First-principles data

AlAs (aluminum arsenide) in P4_2/mnm, no. 136 was studied in r²SCAN+D3(BJ) (remark: doubtful: it includes the strain energy of another functional's geometry), where its energy relative to zinc blende equals 80.52 meV atom⁻¹.
Within vdW-DF2, Au2AsPS8 in C2, no. 5 is found to have a V/N of 25.9 Å³/atom.
Within PET-OMat-S (machine-learned potential), Mg6SeTe5 in R3, no. 146 (biaxial ε∥ = +2%, (10-10) plane) (remark: without LO-TO splitting) is found to have a highest optical phonon frequency at Γ of 259 cm^-1.
Within PBEsol, Zr2TiAuN in P4/mmm (on the lattice of Zr2VAuN) is found to have a N(E) within ~0.2 eV of EF of 0.820 states/eV per atom, a spin polarization around the Fermi energy of -8.43 % and a maximum atom-resolved spin moment of 0.244 μ_B.
Ba2SrNAs in P4/mmm, no. 123 was studied in HSE06, where its V/N equals 30.0 Å³/atom.
Within r²SCAN, FrLiHgS2 in I-4m2, no. 119 (shear strain of +2.25% between the [110] and [001] directions) is found to have a static relative permittivity of 13.3.
Within BEEF-vdW, GaAlNAs in R3m is found to have an enthalpy of formation of -0.25 eV/atom.
Within HSE12s, NbN (niobium nitride) in Fm-3m, no. 225 is found to have a calculated band-gap energy of 0.00 eV. In the lab, NbN (Fm-3m) shows a band gap of 0 eV (a metal, no gap).
Ga2Al4Sb3As3 in Pmm2, no. 25 was studied in PBEsol, where its enthalpy of formation equals -0.21 eV/atom.
Within BEEF-vdW, In7P4Sb3 in R3m, no. 160 is found to have an enthalpy of formation of -0.11 eV/atom.
Sn2GeSi5 in P-42m, no. 111 (ε_[110] = +1.5%, uniaxial) was studied in r²SCAN, where its total energy per atom referenced to zero strain equals 2.110 meV atom⁻¹ and its uniaxial tensile stress (negative in compression) equals 1.908 GPa.
Within PBEsol, In5PAs3Sb in Imm2, no. 44 is found to have a compression modulus of 54 GPa.
Within optPBE-vdW, In2Te2BrI in Cm, no. 8 is found to have a directionally averaged hole effective mass (harmonic mean) of 0.497 m₀, a GH of 5.78 GPa, a Hill-averaged Young's modulus of 14.89 GPa and a Poisson's ratio (Voigt–Reuss–Hill average) of 0.289.
Within HISS, La2GaTe in P4/mmm is found to have a stiffness matrix element C44 of 18.33 GPa.
TiNbRu2 in Cmcm, no. 63 was studied in PET-OMat-S (machine-learned potential), where its min. optical phonon freq. at Γ (imag. as negative) equals 118.7 cm^-1.
RbTaF3 in Pm-3m was studied in PBEsol (remark: without LO-TO splitting), where its highest optical phonon frequency at Γ equals 427 cm^-1.
NaGaTe2 in I4/mcm, no. 140 was studied in PET-OMAD-S (machine-learned potential), where its V/N equals 27.4 Å³/atom.
AgCu5 in P4/mmm, no. 123 (under 5 GPa pressure) was studied in HISS (remark: without LO-TO splitting), where its highest optical phonon frequency at Γ equals 245 cm^-1.
Ni3Si (trinickel silicide) in P6_3/mmc, no. 194 was studied in PBEsol, where its N(E) within ~0.2 eV of EF equals 0.617 states/eV per atom and its structural energy difference relative to the Pm-3m form equals 31.82 meV atom⁻¹.
VSn in I4/mmm, no. 139 was studied in WC, where its calculated band-gap energy equals 0.00 eV.
Within PBEsol, AgCu2AlO4 in I-42m is found to have a transverse sound velocity vt of the polycrystalline aggregate of 2.114 km/s and an elastic-constant Debye temperature TD of 318.8 K.
LaLi5F8 in I-4m2, no. 119 was studied in r²SCAN+rVV10+SOC, where its calculated band-gap energy equals 7.59 eV.
Sc2AsO in R-3m, no. 166 was studied in PBEsol, where its compression modulus equals 123 GPa.
GeSi7 in R3, no. 146 was studied in r²SCAN, where its N(E) within ~0.2 eV of EF equals 0.051 states/eV per atom.
InBiO3 in R-3, no. 148 (under 2 GPa pressure) was studied in PBEsol, where its V/N equals 14.0 Å³/atom. Experimentally, InBiO3 (Pna21) at ambient pressure has a volume of 13.99 Å³/atom (diffraction).
Within PET-OMAD-S (machine-learned potential), HfTaTi2N4 in I4/mmm, no. 139 is found to have a V/N of 10.2 Å³/atom.
chalcopyrite zinc silicon phosphide was studied in HSE06, where its calculated Eg (direct) equals 2.028 eV. Experiment gives it a smallest direct gap of 2.98 eV (chalcopyrite, A transition, pseudodirect material).
Within HSE06, GaAuBi2 in R3m, no. 160 is found to have an enthalpy of formation of 0.15 eV/atom.
SrZn3S4 in P4/mmm was studied in r²SCAN (remark: doubtful: the gap is so narrow that the bands may be crossed or inverted), where its calculated Eg (direct) equals 0.688 eV.
Au2MnGeS4 in I-4, no. 82 was studied in r²SCAN, where its ρ equals 6.240 g/cm3, its average distance from each atom to its closest neighbor equals 2.332 Å, its a-axis length equals 5.620 Å, its c equals 10.95 Å and its mean distance d_avg of the 4 nearest atoms from the Au site equals 2.507 Å.
Within r²SCAN, Rb2RuBr6 in Fm-3m, no. 225 is found to have a V/N of 31.9 Å³/atom.
BaTiP2S8 in P-3, no. 147 (biaxial ε∥ = +4.5%, (0001) plane) was studied in r²SCAN (remark: doubtful), where its direction-averaged optical dielectric constant equals 8.629 and its zero-frequency electronic refractive index (directional average) equals 2.938.